1. Ag4Cr3NiO8 (P2/m): PBE+U formation energy from the elements -1.36 eV atom⁻¹
2. cubic HfAu (#221): PBEsol formation energy from the elements -0.47 eV atom⁻¹
3. WMoN2 (C2/m): MACE-MPA-0 (machine-learned potential) formation energy from the elements -0.30 eV atom⁻¹
4. hexagonal PbZnSe2 (#187): PBEsol (remark: doubtful: it includes the strain energy of another functional's geometry) formation energy from the elements -0.35 eV atom⁻¹
5. monoclinic HfVS4 (#11): r2SCAN formation energy from the elements -1.28 eV atom⁻¹
6. WReO6 (P4/mmm): revPBE formation energy from the elements -1.85 eV atom⁻¹
7. cubic Na2VNbO6 (#225): vdW-DF (remark: doubtful: it includes the strain energy of another functional's geometry) formation energy from the elements -2.53 eV atom⁻¹
8. monoclinic SbNbH8 (#12): PBE (remark: doubtful: it includes the strain energy of another functional's geometry) formation energy from the elements 0.51 eV atom⁻¹
9. Al5P3Sb2 (R3m): PBEsol formation energy from the elements -0.31 eV atom⁻¹
10. cubic Cr4Co3AgO12 (#204): PBE+U formation energy from the elements -1.65 eV atom⁻¹
11. Cs2GeSnBr2Cl4 (I4/mmm): PBEsol formation energy from the elements -1.41 eV atom⁻¹
12. cubic In3GaSb4 (#215): PBE formation energy from the elements -0.14 eV atom⁻¹
13. trigonal Hf2SSe3 (#164): MACE-MPA-0 (machine-learned potential) (remark: doubtful: it includes the strain energy of another functional's geometry) formation energy from the elements -1.39 eV atom⁻¹
14. In2AlSb2As (P3m1): PET-MAD-S 1.6 (machine-learned potential) formation energy from the elements -0.29 eV atom⁻¹
15. γ''-NbNi3: SevenNet-l3i5 (machine-learned potential) formation energy from the elements -0.30 eV atom⁻¹ [lab value: NbNi3 (Pmmn): formation enthalpy = -130 kJ/mol (give or take 0.049, by calorimetry)]
16. orthorhombic In4Sb3Bi (#25): MACE-MPA-0 (machine-learned potential) formation energy from the elements -0.08 eV atom⁻¹